Formula  Space group  System  Functional  Remark  Result  observed
tetragonal scheelite BiVO4  I41/a  Ag substituting for V, 1 in 4  r2SCAN meta-GGA  -  theoretical largest gap near E$_{F}$ 1.228 eV; theoretical ε(lowest unoccupied) − ε(highest occupied) 0.000 eV  -
CaNb2O6  C2/m  neutral Ca vacancy, 36-atom cell  DSH  -  theoretical largest gap near E$_{F}$ 3.247 eV; theoretical ε(lowest unoccupied) − ε(highest occupied) 1.961 eV; net spin magnetic moment per cell 2 μB; highest spin moment of any atom 0.679 μB  -
CdI2-type SiS2  P-3m1  -  HSE06+D3(BJ)  -  theoretical largest gap near E$_{F}$ 2.245 eV; theoretical ε(lowest unoccupied) − ε(highest occupied) 2.245 eV  -
Sn$_{2}$HfS$_{2}$Se$_{4}$  P3m1  chlorine at the sulfur position (next to 3 Hf), 1 of 8 replaced  optB86b-vdW  doubtful  theoretical largest gap near E$_{F}$ 0.341 eV  -
monoclinic TaBiBa$_{2}$O$_{6}$  -  nickel at the bismuth position, 1 of 4 replaced  HSE06 hybrid DFT  doubtful: the moment doesn't fit the electron count, so bands are partly filled on this k-mesh  theoretical largest gap near E$_{F}$ 2.994 eV; theoretical ε(lowest unoccupied) − ε(highest occupied) 0.000 eV; net spin magnetic moment per cell 2 μB; highest spin moment of any atom 1.780 μB  TaBiBa2O6 (R-3): band gap 3.2 eV (film, 40 nm, optical absorption)
Al$_{3}$B$_{3}$P$_{4}$As$_{2}$  Cm  -  HSE06 hybrid DFT  -  theoretical largest gap near E$_{F}$ 1.167 eV; theoretical ε(lowest unoccupied) − ε(highest occupied) 1.167 eV  -
In2Al3P5  Cm  Ga substituting for Al (site 2 of 3), 1 in 9  HSE06 hybrid DFT  -  theoretical largest gap near E$_{F}$ 2.236 eV; theoretical ε(lowest unoccupied) − ε(highest occupied) 2.236 eV  -
CdSrSbBr  R-3m  -  rev-vdW-DF2  -  theoretical largest gap near E$_{F}$ 0.252 eV; theoretical ε(lowest unoccupied) − ε(highest occupied) 0.252 eV  -
Al$_{2}$Ga$_{2}$PAs$_{3}$  Cm  boron at the gallium position (site 1 of 3), x_B = 12.5%  r2SCAN+rVV10  -  theoretical largest gap near E$_{F}$ 1.445 eV; theoretical ε(lowest unoccupied) − ε(highest occupied) 1.445 eV  -
Cs$_{3}$As$_{2}$Cl$_{9}$  P-3m1  potassium at the cesium position (site 2 of 2), x_K = 16.7%  r2SCAN meta-GGA  -  theoretical largest gap near E$_{F}$ 2.756 eV; theoretical ε(lowest unoccupied) − ε(highest occupied) 2.756 eV  -
α-gallium oxide  -  -  RS-DDH  -  theoretical largest gap near E$_{F}$ 5.335 eV; theoretical ε(lowest unoccupied) − ε(highest occupied) 5.335 eV  band gap 5.1 eV (α, corundum)
antimony sulfoiodide (SbSI)  C2/m  -  DD-PBE0  -  theoretical largest gap near E$_{F}$ 1.948 eV; theoretical ε(lowest unoccupied) − ε(highest occupied) 1.948 eV  SbSI (phase not stated): band gap 1.84 eV (indirect, microrods)
silver metaborate (AgBO$_{2}$)  C2/m  -  r2SCAN meta-GGA  -  theoretical largest gap near E$_{F}$ 2.041 eV; theoretical ε(lowest unoccupied) − ε(highest occupied) 2.041 eV  -
beta-BiCsS$_{2}$  -  zirconium at the bismuth position, 1 of 8 replaced  r2SCAN meta-GGA  -  theoretical largest gap near E$_{F}$ 1.198 eV; theoretical ε(lowest unoccupied) − ε(highest occupied) 0.000 eV  undoped BiCsS2 (β, CsSbS2 type, P21/c): band gap 1.43 eV
Cs$_{3}$SO$_{4}$F  P-43m  -  HSE06 hybrid DFT  -  theoretical largest gap near E$_{F}$ 6.256 eV; theoretical ε(lowest unoccupied) − ε(highest occupied) 6.256 eV  -
barium molybdate (BaMoO$_{4}$)  C2/c  -  B3LYP  -  theoretical largest gap near E$_{F}$ 5.847 eV; theoretical ε(lowest unoccupied) − ε(highest occupied) 5.847 eV  BaMoO4 (scheelite, I41/a): optical gap 4.3 eV (powder, solid-state synthesis at 900 C, crystallite size 154 nm, UV-Vis absorption)
silver zinc aluminum selenide (AgZn$_{2}$AlSe$_{4}$)  I-42m  nickel at the aluminum position, 1 of 5 replaced  HSE06 hybrid DFT  -  theoretical largest gap near E$_{F}$ 0.925 eV; theoretical ε(lowest unoccupied) − ε(highest occupied) 0.925 eV; net spin magnetic moment per cell 3 μB; highest spin moment of any atom 1.608 μB  -
Sn$_{3}$Pb$_{3}$S$_{2}$Se$_{4}$  P-3m1  aluminum at the tin position (site 1 of 2), 1 of 12 replaced  HSE06 hybrid DFT  -  theoretical largest gap near E$_{F}$ 0.291 eV; theoretical ε(lowest unoccupied) − ε(highest occupied) 0.000 eV  -
aluminum nitride (AlN)  Fm-3m  -  rMGGAC  -  theoretical largest gap near E$_{F}$ 6.008 eV; theoretical ε(lowest unoccupied) − ε(highest occupied) 6.008 eV  AlN (wurtzite, P63mc): band gap 6.2 eV (300 K, direct)
Li2TlBiCl6  R-3  Na substituting for Li, 1 in 6  GGA-PBEsol  -  theoretical largest gap near E$_{F}$ 3.173 eV; theoretical ε(lowest unoccupied) − ε(highest occupied) 3.173 eV  -
bismuth metasilicate (Bi$_{2}$SiO$_{5}$)  Cmc2$_{1}$  germanium at the silicon position, 1 of 4 replaced  HSE06 hybrid DFT  -  theoretical largest gap near E$_{F}$ 4.015 eV; theoretical ε(lowest unoccupied) − ε(highest occupied) 4.015 eV  -
C54 Al$_{2}$Ru  -  bismuth at the aluminum position, 1 of 16 replaced  r2SCAN+SOC  -  theoretical largest gap near E$_{F}$ 0.343 eV; theoretical ε(lowest unoccupied) − ε(highest occupied) 0.000 eV  undoped Al2Ru (Fddd): band gap 0.3 eV (polycrystal, 95% dense, Arrhenius fit of resistivity above 500 K)
gold tantalum selenide (Au$_{3}$TaSe$_{4}$)  P-43m  neutral gold monovacancy, 32-atom supercell  HSE06 hybrid DFT  -  theoretical largest gap near E$_{F}$ 1.330 eV; theoretical ε(lowest unoccupied) − ε(highest occupied) 0.000 eV  -
Y$_{2}$Mg$_{3}$Si$_{3}$N$_{8}$  Pm  neutral nitrogen monovacancy (site 1 of 6), 32-atom supercell  HSE06 hybrid DFT  doubtful  theoretical largest gap near E$_{F}$ 0.838 eV  -